DFT results

AlB$_5$P$_6$ (space group #38) / PBE+D3(BJ) / N(E) within ~0.4 eV of E$_F$ 0.061 states/eV per atom
ordered W$_{0.5}$Mo$_{0.5}$Te$_2$ (space group #31), under biaxial strain of -1% in the (001) plane / PBE+D3(BJ) / N(E) within ~0.4 eV of E$_F$ 0.317 states/eV per atom / E$_{strain}$ 2.249 meV atom⁻¹ / mean in-plane stress (negative in compression) -1.437 GPa
Te$_2$MoO$_9$ (space group #123), in the W$_2$MoO$_9$ lattice / DFT-PBE / N(E) within ~0.4 eV of E$_F$ 0.192 states/eV per atom
ordered W$_{0.5}$Mo$_{0.5}$Al$_5$ (space group #149), under biaxial strain of +1% in the (0001) plane / DFT-PBEsol / N(E) within ~0.4 eV of E$_F$ 0.197 states/eV per atom / E$_{strain}$ 2.572 meV atom⁻¹ / mean in-plane stress (negative in compression) 2.737 GPa
C14 Fe$_2$Sc, (10$\bar{1}$0)-plane biaxial strain: -3%, cell clamped out of plane / DFT-PBEsol / N(E) within ~0.4 eV of E$_F$ 0.994 states/eV per atom / spin polarization near E$_F$ -1.36 % / maximum atom-resolved spin moment 1.229 μB / E$_{strain}$ 26.79 meV atom⁻¹ / mean in-plane stress (negative in compression) -11.47 GPa
spinel GeFe$_2$O$_4$ / DFT-PBEsol / N(E) within ~0.4 eV of E$_F$ 0.451 states/eV per atom / spin polarization near E$_F$ -98.67 % / maximum atom-resolved spin moment 3.396 μB [experiment: ordered moment 4.05 μB (for Fe, the largest amplitude of a modulated moment, at 1.8 K, by neutron diffraction, on a powder)]
Pb$_4$Zn$_4$CoSc$_2$ (space group #25), in the Y$_2$CoZn$_4$Pb$_4$ lattice / DFT-PBE / N(E) within ~0.4 eV of E$_F$ 0.560 states/eV per atom
FeCo (space group #166) / DFT-PBE / N(E) within ~0.4 eV of E$_F$ 1.293 states/eV per atom / spin polarization near E$_F$ -19.19 % / maximum atom-resolved spin moment 2.308 μB [experiment: FeCo (Pm-3m): ordered moment 2.8 μB (for Fe, ordered alloy, approximate, neutron diffraction and magnetization)]
Sn$_2$CdO$_3$ (space group #129), in the MgSn$_2$O$_3$ lattice / DFT (LDA) / N(E) within ~0.4 eV of E$_F$ 0.195 states/eV per atom
KAg3Se2 (space group C2/m), +1.6% biaxial strain in the (010) plane / DFT-PBEsol (remark: doubtful) / N(E) within ~0.4 eV of E$_F$ 0.059 states/eV per atom
Nb$_3$Ti$_4$ZrN$_8$ (space group #160), at a pressure of 20 GPa / MS2 / N(E) within ~0.4 eV of E$_F$ 0.367 states/eV per atom
Al$_4$CuCoO$_8$ (space group #216) / RPBE (remark: doubtful) / N(E) within ~0.4 eV of E$_F$ 0.327 states/eV per atom / spin polarization near E$_F$ -91.44 %